{"compound": "TiMoTaC3", "space_group": "P3m1", "system": "-1% uniaxial strain along [0001]", "method": "rSCAN", "DOS near EF (about ±0.2 eV) [states/eV per atom]": 0.390}
{"compound": "Pt3IrGe4", "space_group": "C2/m", "method": "DFT-PBEsol", "ΘD (elastic) [K]": 256.6}
{"compound": "Fe2CoNi", "space_group": "P4/mmm", "method": "DFT (r2SCAN)", "remark": "doubtful: it includes the strain energy of another functional's geometry", "ΔEf [eV per atom]": -0.08}
{"compound": "CaCuAsF", "space_group": "P4/nmm", "method": "r2SCAN+D3(BJ)-ATM", "volume [A^3/atom]": 16.1}
{"compound": "Ga3AlNSb3", "space_group": "Pmm2", "method": "DFT (r2SCAN)", "volume [A^3/atom]": 23.2}
{"compound": "Al4NAs3", "space_group": "Amm2", "method": "TPSS", "DOS near EF (about ±0.2 eV) [states/eV per atom]": 0.107}
{"compound": "C9H8BrNO2", "space_group": "P-1", "system": "pressurized to 6 GPa", "method": "r2SCAN+D3(BJ)", "computed smallest direct gap [eV]": 1.561}
{"compound": "Ag2CdSnSTe3", "space_group": "Cm", "system": "Cm atomic arrangement with 50% mixed pairs", "method": "LAK", "remark": "doubtful: it includes the strain energy of another functional's geometry", "E − E(Cm order, 67% unlike pairs) [meV atom⁻¹]": -0.669}
{"compound": "NiPd2Fe", "space_group": "P4/mmm", "method": "hybrid DFT (HSE06)", "net magnetic moment μ [μ_B/atom]": 1.32}
{"compound": "NaBrF6", "space_group": "R-3m", "method": "LDA (VWN)", "remark": "doubtful", "average electron effective mass [mₑ]": 1.82}
{"compound": "In3Al2PSb4", "space_group": "Cm", "method": "DFT-PBEsol", "ΔEf [eV per atom]": -0.12}
{"compound": "bixbyite In2O3", "space_group": "Ia-3", "system": "-0.75% biaxial strain in the (111) plane", "method": "DFT-PBEsol", "computed electronic band gap [eV]": 1.10, "experimental value": "unstrained In2O3 (Ia-3): band gap = 2.95 eV (ceramic, diffuse reflectance)"}
{"compound": "Cd3HgS4", "space_group": "Amm2", "method": "DFT (r2SCAN)", "volume [A^3/atom]": 26.9}
{"compound": "CuCr5Se8", "space_group": "F-43m", "method": "DFT-PBEsol", "net magnetic moment μ [μ_B/atom]": 1.07}
{"compound": "Bi2O2Se", "space_group": "I4/mmm", "system": "+2.25% shear strain between [001] and [100]", "method": "HISS+SOC", "remark": "doubtful", "directionally averaged hole effective mass (harmonic mean) [mₑ]": 0.454, "experimental value": "unstrained Bi2O2Se (I4/mmm): hole mass = 0.3 m_e (single crystal, transverse, ARPES)"}
{"compound": "CaBNO5", "space_group": "P3121", "method": "mTASK", "average electron effective mass [mₑ]": 1.61}
{"compound": "Cd4SnSe5", "space_group": "I4/mmm", "method": "DFT-PBEsol", "DOS near EF (about ±0.2 eV) [states/eV per atom]": 0.175}
{"compound": "CsRbPdGe2", "space_group": "P-6m2", "method": "OFR2", "directionally averaged hole effective mass (harmonic mean) [mₑ]": 0.558}
{"compound": "C4H6N4O3S2", "space_group": "P-1", "system": "pressurized to 4 GPa", "method": "r2SCAN+D3(BJ)", "maximum first-shell bond length around oxygen [Å]": 1.434, "volume change [%]": -14.20}
{"compound": "Cd3GeO4", "space_group": "P1", "method": "SevenNet-0 (machine-learned potential)", "ΔEf [eV per atom]": -1.14}
{"compound": "corundum-type Mg4Ta2O9", "space_group": "P-3c1", "system": "P-3c1 atomic arrangement with 50% mixed pairs", "method": "MACE-MPA-0 (machine-learned potential)", "volume [A^3/atom]": 11.2, "experimental value": "Mg4Ta2O9 (P-3c1): volume = 10.82 Å³/atom (diffraction)"}
{"compound": "CrGeF4", "space_group": "C2/c", "method": "DFT-PBEsol", "remark": "not the ground state", "ΔEf [eV per atom]": -1.98}
{"compound": "Cu2GaAlSe4", "space_group": "C2", "method": "PET-OMat-S (machine-learned potential)", "energy relative to the ordered I-42m structure [meV atom⁻¹]": -7.216}
{"compound": "Sc4SbTe3", "space_group": "P2/c", "method": "DFT-PBEsol", "ΔEf [eV per atom]": -1.13}